First-principles data

compound & space group & measured & theory & remark & E_form [eV atom⁻¹] \\
\hline
SC16 GaAs & Pa-3 & GaAs (F-43m): formation enthalpy -71 kJ/mol (298 K, thermochemical tables) & r2SCAN & - & -0.29 \\
Ti6ZnTe2 & No. 189 & - & PET-MAD-S 1.6 (machine-learned potential) & - & -0.44 \\
SrNiGe2 & No. 63 & - & N12 & doubtful: it includes the strain energy of another functional's geometry & -0.51 \\
HfTi2N & No. 65 & - & MACE-MPA-0 (machine-learned potential) & - & -1.02 \\
TiIrGe & No. 62 & - & r2SCAN+SOC & doubtful: it includes the strain energy of another functional's geometry & -0.77 \\
Zr6BiSb2O6 & No. 69 & - & r2SCAN & - & -2.49 \\
V6RhNi & Pm-3 & - & AM05 & doubtful: it includes the strain energy of another functional's geometry & -0.24 \\
VPd6Cu5 & No. 65 & - & PET-OMat-S (machine-learned potential) & - & -0.17 \\
Ag2Cu & Fmmm & - & r2SCAN & - & 0.04 \\
U2N2Te & No. 139 & - & MACE-MPA-0 (machine-learned potential) & - & -1.38 \\
Cu6AuSn & No. 187 & - & PBEsol & - & -0.03 \\
Nb3WSe8 & Cm & - & vdW-DF2 & doubtful: it includes the strain energy of another functional's geometry & -0.57 \\
CsRbNa2Cd2O4 & No. 5 & - & r2SCAN & - & -1.34 \\
Hf3Ti4CN6 & No. 160 & - & PET-OMAD-S (machine-learned potential) & - & -1.81 \\
CsBiSTe & No. 160 & - & PET-OMat-S (machine-learned potential) & - & -0.68 \\
Pd5AuInSb & Amm2 & - & MS1 & - & -0.41 \\
Ta2Mo4RuIr & No. 47 & - & vdW-DF3-opt1 & - & -0.13 \\
Rh2Al5 & No. 194 & - & r2SCAN+D3(BJ)-ATM+SOC & doubtful: it includes the strain energy of another functional's geometry & -0.79 \\
Sc8FeCu2 & C2/m & - & r2SCAN & - & -0.13 \\
Na3Cu3P2Se4S4 & No. 1 & - & LAK & doubtful: it includes the strain energy of another functional's geometry & -0.65 \\
MoCoSi & No. 62 & - & r2SCAN+rVV10 & - & -0.43 \\
ZrTi3Ni8 & No. 71 & - & PBEsol & - & -0.40 \\
CaNi2Pd2Ga6 & No. 38 & - & PET-OMat-S (machine-learned potential) & - & -0.50 \\
Ta3Al2C & P4132 & - & MACE-MPA-0 (machine-learned potential) & - & -0.48 \\